Simulation summary

## MoWO5 (space group Amm2)
PET-OMat-S (machine-learned potential) results
remark: without LO-TO splitting
ω_max(Γ): 838 cm^-1

## ZrSe2 (space group Fm-3m)
optB88-vdW results
remark: doubtful
near-Fermi-level density of states (DOS, window half-width ≈ 0.2 eV): 0.436 states/eV per atom

## SrMnSi (space group P4/nmm), constrained to the CaMnSi lattice
r2SCAN meta-GGA results
calculated electronic band gap: 0.0 eV

## Fe2Co3Cu3 (space group P4mm), under biaxial strain of +2.4% in the (001) plane
DFT (PBE) results
cell volume per atom: 12 Å^3/atom

## ScGa2Al2N5 (space group R3m), at 5 GPa
PET-OMAD-S (machine-learned potential) results
cell volume per atom: 11 Å^3/atom

## Ca3Ag3PSb2 (space group P-6), constrained to the Ca3Ag3PAs2 lattice
DFT (PBEsol) results
mean distance to the closest neighbouring atom: 2.726 Å
⟨d⟩ from the Sb site to its 9 NNs: 2.898 Å

## GaBPSb (space group P3m1), +1.6% (10-10) biaxial strain, out-of-plane dimension fixed
HSE06@PBE results
calculated direct band gap: 1.503 eV

## LiAlPI (space group R3m)
PET-OMAD-S (machine-learned potential) results
bulk modulus: 20 GPa

## NiPS3 (space group C2/m)
HSEsol results
calculated electronic band gap: 2.6 eV
experiment: band gap = 1.6 eV

## Mo2Co3Pt3 (space group Pmmm)
DFT (PBEsol) results
mass density: 15.02 g/cm^3
mean distance to the closest neighbouring atom: 2.594 Å
unit cell dimension a: 3.659 Å
unit-cell parameter b: 3.818 Å
unit-cell edge length c: 7.550 Å
⟨d⟩ from the Pt site to its 12 NNs: 2.664 Å

## GaTeCl, free-standing 2D crystal
DFT (PBE) results
calculated direct band gap: 2.335 eV

## cubic perovskite YAlO3
AM05 results
remark: doubtful: it includes the strain energy of another functional's geometry
formation energy per atom: -3.2 eV per atom
experiment: YAlO3 (perovskite, Pnma): formation enthalpy = -1813.4 kJ/mol (298 K)